formula; symmetry; case; theory; remark; result; experiment
the aqueous cleavage of the Ge-H bond of GeH2(GeH3)-H (a cluster model of germanium) by F⁻; -; 3 further explicit waters, etchant at 1 mol/L, direct path with no adduct; DLPNO-CCSD(T)/CBS//B3LYP-D4 plus ωB97M-V/SMD solvation; "this method missed its lab check; ωB97M-V's barriers for Ge and SiGe are far above those from measured etch rates"; "Gibbs energy barrier at 25 °C (largest rise from the reactants or any minimum reached first) 191.7 kJ/mol; log10 of the Eyring rate per bond in s⁻¹ (25 °C, 1 mol/L of etchant) -20.8"; -
clean Mo(110); -; "reaction PhNMe2 → C8H10N* + H* (by C-H scission; PhNMe2 = N,N-dimethylaniline), in-plane cell area 1.12 nm²"; r2SCAN+rVV10; this method missed its lab check on barriers; "activation barrier (from the adsorbed state) 0.87 eV; transition-state energy (relative to the separated reactants) -2.71 eV"; -
reaction Ru(chd)(CO)2* → Ru(CO)2* + chd* on Ru(10-11); -; chd: 1,3-cyclohexadiene; harmonic transition-state theory on optB88-vdW//rev-vdW-DF2; "the same calculation in rev-vdW-DF2 missed its lab check on barriers; only an estimate, as no saddle converged"; "log10 of the forward rate constant in s⁻¹ (200 °C) 7.2; log10 of the forward rate constant in s⁻¹ (300 °C) 8.4; log10 of the forward rate constant in s⁻¹ (400 °C) 9.2; log10 of the backward rate constant in s⁻¹ (300 °C, per site at unit coverages) 4.8"; -
Ge; -; sulfur substitutional paired with interstitial oxygen, at the measured lattice, charge 0, C1 symmetry, local vibrational mode: the highest of 4, an asymmetric Ge-O-Ge stretch; DFT-r2SCAN; -; "harmonic wavenumber 828 cm-1; harmonic wavenumber (64-site cell, one k-point) 841 cm-1; harmonic wavenumber (¹⁸O in place of ¹⁶O at the defect's O) 785 cm-1"; -
amorphous InGaZnO₄ with 6.9 OH groups/nm²; -; "I atom (bonded to Zn of the surface; accepting an H bond from O) of reacted SiH2I2 (split into SiH2 (on O), I (on Zn) and I (on In)), at a coverage of 0.86/nm²"; PBEsol ΔSCF on r2SCAN+rVV10 geometries; "its lab check passed, but had no case like this; one small patch, and a learned potential made the glass; the surface is metastable, as it has a lower form; other products may be lower"; core-level I 3d5/2 binding energy (from the vacuum level of the adsorbate-free surface, calibrated to one measured line) 623.92 eV; -
cubic Ba; Fm-3m, No. 225; -; PBEsol + Boltzmann transport with electron-phonon scattering; the lattice has imaginary phonons at 295 K in one or more functionals; "phonon-limited resistivity at 295 K 49.8 μΩ cm; electron mean free path at 295 K, as ρλ over the phonon-limited resistivity 4.03 nm"; -
bcc Ta; -; interstitial oxygen (Oᵢ) diffusion, path: the lowest for long-range travel; DFT-PBEsol; this method missed its lab check; "lowest principal value of the saddle's elastic dipole less the ground state's orientation average (positive if it expands the crystal) 1.7 eV; middle principal value of the saddle's elastic dipole less the ground state's orientation average (positive if it expands the crystal) 4.6 eV; highest principal value of the saddle's elastic dipole less the ground state's orientation average (positive if it expands the crystal) 4.6 eV"; -
α-cristobalite SiO2(101) with 4.9 single silanols per nm²; -; "band of the Mo-N stretch of N bonded to C and Mo (mixed with the rock of CH3 bonded to C; C-N stretch of N bonded to C and Mo; one mode per cell) at the reacting site after the step O-H* + Mo(NtBu)2(NMe2)2 → O-Mo(NtBu)2(NMe2)* + HNMe2, 1.6 nm² cell"; DFT-PBEsol; the product may have lower forms; mean length of the stretching bonds 1.783 Å; -
cubic In₂O₃; -; aluminum replacing indium paired with nitrogen replacing oxygen, lowest formation energy configuration for each q; DD-r2SCAN; "its two charges lie on unlike sites or axes; not checked against measurements"; "transition level above valence band (+1/0) 2.21 eV; pressure coefficient of the transition level's height above the valence band (+1/0) -3 meV/GPa; pressure coefficient of the transition level's depth below the conduction band (+1/0) 39 meV/GPa"; -
amorphous In-Ga-Zn-O (In:Ga:Zn = 2:1:2); -; In atom (bonded to 5 O at 2.12 to 2.17 Å), sample 1, generated by quenching, no defect introduced; HSE06 on r2SCAN geometries; "such values missed their lab check, which had only other elements; a learned potential made the glass"; quadrupole coupling C_Q of ¹¹⁵In 189 MHz; -
gas-phase dissociative ionization e⁻ + Cu(acac)(OH2) → Cu(OH2) + acac⁺ (rearranged) + 2 e⁻; -; acac: acetylacetonato; r2SCAN-D4//ωB97X-D3(BJ); not checked against measurements; thermochemical threshold energy at 0 K 12.36 eV; -
gaseous Si(O)H2; -; name: dihydridooxosilicon; ωB97M-V//ωB97X-D3(BJ); -; "O 2p share of the orbital emptied by vertical ionization 82 %; H 1s share of the orbital emptied by vertical ionization 16 %; root-mean-square radius of the orbital emptied by vertical ionization 1.3 Å"; -
CaF2-type Al₂Pt; -; -; rev-vdW-DF2; -; energy of formation -0.9 eV/atom; formation enthalpy -252 kJ/mol (quoted from the de Boer and Pretorius compilations)
dissociative electron capture by Mo(NH₃) in the gas phase to form Mo⁻ and NH₃; -; -; PBE0-D3(BJ)//ωB97X-D3(BJ); "not checked against measurements; a ground state's spin is unsure"; thermochemical threshold energy at 0 K -0.11 eV; -
amorphous SiBCN (hydrogen content 8 at.%, cell composition Si₂₈B₂₄N₅₄C₈H₁₀); -; reaction B-C + H2 → B-H + H-C of one molecule with one B-C bond, at one representative 1.57 Å B–C bond, attacked B coordinated by 2 N and 1 C, leaving C by 2 B and 2 Si at 108°, 113° and 114° to that bond; transition-state theory on r2SCAN+rVV10; "not checked against measurements; the glass is a bond-switching model; other bonds change too; this glass's gap and easiest reactions may be those of defects; no tunnelling or back reaction"; "log10 of the rate constant in s⁻¹ (once the molecule is beside the bond, 400 °C) 0.9; log10 of the rate per bond in s⁻¹ (in equilibrium with the gas at 1 bar, 400 °C) -8.9; log10 of the rate constant in s⁻¹ (once the molecule is beside the bond, 900 °C) 5.8; log10 of the rate per bond in s⁻¹ (in equilibrium with the gas at 1 bar, 900 °C) -2.4"; -
a shorted capacitor of polar (Pca21) Hf0.5Zr0.5O2 (001) between Si-ended WSi2(001) electrodes; -; 8 cation planes thick, ordered alloy, tetragonal WSi2 strained to fit the film, abrupt single-domain model, polarization counted from cubic fluorite; LDA on r2SCAN+rVV10 geometries; the same calculation in HSE06 missed its lab check; "electron barrier (interface that the polarization points away from) 1.22 eV; electron barrier (interface that the polarization points toward) 1.76 eV; hole barrier (interface that the polarization points away from) 2.79 eV; hole barrier (interface that the polarization points toward) 2.25 eV"; -